PBE+D2 run on 2H-AlCuO2 finished: cell volume per atom = 10 Å³ per atom [observed: volume 9.99 Å³/atom (diffraction)]
DFT (r2SCAN) run on Ta2Si in I4/mcm, tetragonal, at 16 GPa finished: cell volume per atom = 15 Å³ per atom
DFT-PBEsol run on Al3NiRhRu in P4mm, tetragonal finished: cell volume per atom = 13 Å³ per atom
DFT (r2SCAN) run on rock-salt NaCl in Fm-3m, cubic finished: cell volume per atom = 22 Å³ per atom [observed: volume 22.43 Å³/atom (298 K, diffraction)]